First-principles data

According to GGA-PBEsol, the (110) surface of La2NiSn4 in Amm2 (4.8 Å film) has a work function Φ of 3.40 eV.

According to r2SCAN-L, O substituting for N (next to 1 In and 5 Sc) in Sc4InGaN6 in Pm (1 in 12) has a calculated width of the largest electronic gap close to EF of 1.209 eV and a calculated HOMO-LUMO gap of 0.000 eV.

At the PET-OMAD-S (machine-learned potential) level, CuS (copper monosulfide) in F-43m, #216 shows a cell volume per atom of 16.8 Å³/atom. Measurements on CuS (P63/mmc) find a volume of 17.01 Å³/atom (diffraction).

According to optB88-vdW, a neutral missing In atom (site 1 of 5) in In5AlAs2Sb4 in P1, #1 (36-atom cell, from the pure elements) (remark: doubtful: it includes the strain energy of another functional's geometry) has a formation energy E_f of 2.19 eV.

According to vdW-DF-cx, the (100) surface of Al5P2As3 in C2 (8.8 Å film) has an ionization energy of 5.03 eV.

According to HSE12s, Zr3TiN4 in C2/m, #12 has a density of states within about 0.4 eV of the Fermi energy of 0.310 states/eV per atom.

According to HSE, GeSi5 in P63mc has a calculated width of the largest electronic gap close to EF of 0.971 eV and a calculated HOMO-LUMO gap of 0.971 eV.

At the r²SCAN level, Rb2AgBiCl6 (rubidium silver bismuth chloride) in I4/m, #87 shows a hole conductivity effective mass (directional harmonic mean) of 0.543 mₑ.

At the r2SCAN+D3(BJ)+SOC level, NbAuAl (11-20) in P-6m2, #187 (10.9 Å film) (remark: doubtful: it includes the strain energy of another functional's geometry) shows a γ_surf of 2.17 J/m².

According to OFR2, Ca2Pt7CuP3 in I-4m2, #119 has a density of states within about 0.4 eV of the Fermi energy of 0.441 states/eV per atom.

At the GGA-PBEsol level, HfZrZn4 in Immm, #71 shows a K0 of 120 GPa.

At the r²SCAN level, Na substituting for Ag in AgAlO2 in Pna21 (1 in 8) shows a substitutional energy of -2.85 eV.